DFT results

TaNb2O6 (tantalum niobium oxide) (P4_2/mnm) by SevenNet-0 (machine-learned potential) => arithmetic mean of the Voigt and Reuss shear moduli 68.03 GPa, modulus of elasticity (Hill average) 183.8 GPa, C11 271.5 GPa, C12 226.9 GPa, C13 141.2 GPa, C33 294.5 GPa
MgNi4Ag4 (I4/mmm) by EAM (force field) => arithmetic mean of the Voigt and Reuss shear moduli 35.06 GPa, modulus of elasticity (Hill average) 95.21 GPa, C11 168.3 GPa, C12 66.99 GPa, C13 98.74 GPa, C33 139.2 GPa
Ca4Cd3Ag (Im-3m) by PET-OMat-S (machine-learned potential) => arithmetic mean of the Voigt and Reuss shear moduli 15.66 GPa, modulus of elasticity (Hill average) 40.10 GPa, highest zone-center phonon frequency of the computed cell 177.5 cm⁻¹, CaAg–CaCd mixing energy (Pm-3m endmembers as reference) 10.60 meV atom⁻¹, VRH Poisson's ratio 0.280, polycrystalline P-wave velocity 3.375 km/s
Ta5W4 intermetallic (I4/mmm) by PET-OMAD-S (machine-learned potential) => arithmetic mean of the Voigt and Reuss shear moduli 68.73 GPa, modulus of elasticity (Hill average) 186.7 GPa, C11 308.0 GPa, C12 174.9 GPa, C13 172.7 GPa, C33 320.6 GPa
HfWN (hafnium tungsten nitride) (P3m1) by PET-OMat-S (machine-learned potential) => arithmetic mean of the Voigt and Reuss shear moduli 107.2 GPa, modulus of elasticity (Hill average) 279.0 GPa, C11 381.6 GPa, C12 126.2 GPa, C13 173.2 GPa, C33 409.0 GPa
V2Se3 (vanadium selenide) (Cm) by MACE-MPA-0 (machine-learned potential) => arithmetic mean of the Voigt and Reuss shear moduli 21.88 GPa, modulus of elasticity (Hill average) 52.71 GPa, VRH Poisson's ratio 0.205, polycrystalline P-wave velocity 3.263 km/s, vt (polycrystal) 1.988 km/s, Debye temperature from elastic constants 239.6 K
ordered RbLiSe0.25S0.25Te0.5 (I4mm) by GGA-PBEsol => arithmetic mean of the Voigt and Reuss shear moduli 13.13 GPa, modulus of elasticity (Hill average) 32.81 GPa, highest zone-center phonon frequency of the computed cell 376.8 cm⁻¹, Rb2Li2SeTe–Rb2Li2STe mixing energy (P4mm endmembers as reference) -0.155 meV atom⁻¹, VRH Poisson's ratio 0.250, polycrystalline P-wave velocity 3.284 km/s
ZnIn2Se2S2 (Cmm2) by vdW-DF-C09 => arithmetic mean of the Voigt and Reuss shear moduli 21.03 GPa, modulus of elasticity (Hill average) 54.53 GPa, highest zone-center phonon frequency of the computed cell 308.0 cm⁻¹, VRH Poisson's ratio 0.297, polycrystalline P-wave velocity 3.840 km/s, vt (polycrystal) 2.065 km/s
ordered BeGeP1.5Sb0.5 (C2) by GGA-PBEsol => arithmetic mean of the Voigt and Reuss shear moduli 56.36 GPa, modulus of elasticity (Hill average) 136.8 GPa, VRH Poisson's ratio 0.213, polycrystalline P-wave velocity 6.114 km/s, vt (polycrystal) 3.691 km/s, Debye temperature from elastic constants 455.6 K
ordered Hf0.5Zr0.5B2 (P6/mmm) by MACE-MPA-0 (machine-learned potential) => arithmetic mean of the Voigt and Reuss shear moduli 221.3 GPa, modulus of elasticity (Hill average) 510.9 GPa, C11 550.2 GPa, C12 78.40 GPa, C13 139.3 GPa, C33 410.8 GPa; vs measured: Hf0.5Zr0.5B2 (alloy, P6/mmm): Young's modulus = 528.2 GPa (98% dense, micro-indentation)
TaCoNi2 (I-4m2) by SevenNet-l3i5 (machine-learned potential) => arithmetic mean of the Voigt and Reuss shear moduli 54.60 GPa, modulus of elasticity (Hill average) 150.7 GPa, C11 246.3 GPa, C12 195.3 GPa, C13 182.8 GPa, C33 262.0 GPa
MgSc7Rh2Ag6 intermetallic (I4mm) by PET-MAD-S 1.6 (machine-learned potential) => arithmetic mean of the Voigt and Reuss shear moduli 34.63 GPa, modulus of elasticity (Hill average) 91.70 GPa, highest zone-center phonon frequency of the computed cell 264.2 cm⁻¹, Sc4RhAg3–Mg4RhAg3 mixing energy (P4/mmm endmembers as reference) 9.264 meV atom⁻¹, VRH Poisson's ratio 0.324, polycrystalline P-wave velocity 4.501 km/s